Crystal & Symmetry & Theory & Result & measured \\
\hline
tetragonal LiBiGeO$_{4}$ & I$\bar{4}$ & r²SCAN & D$_{calc}$ 6.75 g/cm3; energy above the convex hull of competing phases 107 meV atom⁻¹; cohesion energy 4.42 eV/atom & - \\
monoclinic potassium magnesium carbonate & Cm & PBE0 & computed direct band gap 6.04 eV; D$_{calc}$ 2.11 g/cm3; energy above the convex hull of competing phases 50 meV atom⁻¹ & K2Mg(CO3)2 (R-3m): density = 2.671 g/cm³ (single crystal) \\
monoclinic LiFe$_{3}$O$_{5}$ & P2$_{1}$ & r²SCAN+U & D$_{calc}$ 3.46 g/cm3; energy above the convex hull of competing phases 131 meV atom⁻¹ & - \\
monoclinic NaSiAsO$_{5}$ & C2/c & HSE & computed band gap E$_{g}$ 4.8 eV & - \\
orthorhombic CsLaHf$_{2}$O$_{6}$ & Cmmm & r²SCAN & D$_{calc}$ 8.43 g/cm3; energy above the convex hull of competing phases 18 meV atom⁻¹; cohesion energy 6.92 eV/atom & - \\
monoclinic Rb$_{2}$MgSiO$_{4}$ & Pc & GGA-PBE & formation energy -2.4 eV/atom & - \\
monoclinic Lu$_{4}$Ni & P2$_{1}$/c & GGA-PBE & average volume per atom 25 A^3/atom & - \\
Ti4As3 & I-43d & r²SCAN & average volume per atom 16 A^3/atom & - \\
LiScSi$_{2}$O$_{6}$ clinopyroxene & C2/c & GGA-PBE & D$_{calc}$ 2.97 g/cm3; energy above the convex hull of competing phases 1 meV atom⁻¹; cohesion energy 6.27 eV/atom & - \\
orthorhombic Li$_{7}$Ge$_{2}$O$_{6}$F$_{3}$ & Cmc2$_{1}$ & r²SCANh & computed direct band gap 6.95 eV; D$_{calc}$ 3.91 g/cm3; energy above the convex hull of competing phases 22 meV atom⁻¹ & - \\
rhombohedral PdCrO$_{2}$ & R$\bar{3}$m & r²SCAN+U & formation energy -1.7 eV/atom & - \\
tetragonal barium bismuthate & I4/m & r²SCAN+rVV10 & average volume per atom 16 A^3/atom & BaBiO3 (C2/m): volume = 16.42 Å³/atom (diffraction) \\
triclinic Cs$_{13}$Fe$_{4}$O$_{17}$ & P1 & r²SCAN+U & formation energy -1.5 eV/atom & - \\
monoclinic GaHTe$_{2}$ & Cc & HSEsol & formation energy -0.2 eV/atom & - \\
monoclinic Cr(SO$_{4}$)F & C2/c & r²SCAN+U & site magnetic moment (max.) 2.39 Bohr magnetons; magnetization 0.00 T; energy by which FM order is favored over the best competing order -4 meV per magnetic atom & - \\
orthorhombic BaCoS$_{2}$ & Cmcm & r²SCAN & site magnetic moment (max.) 2.17 Bohr magnetons; magnetization 0.00 T; energy by which FM order is favored over the best competing order -207 meV per magnetic atom & BaCoS2 (P4/nmm): ordered moment = 3 μB (for Co, roughly, by neutron diffraction, on a powder) \\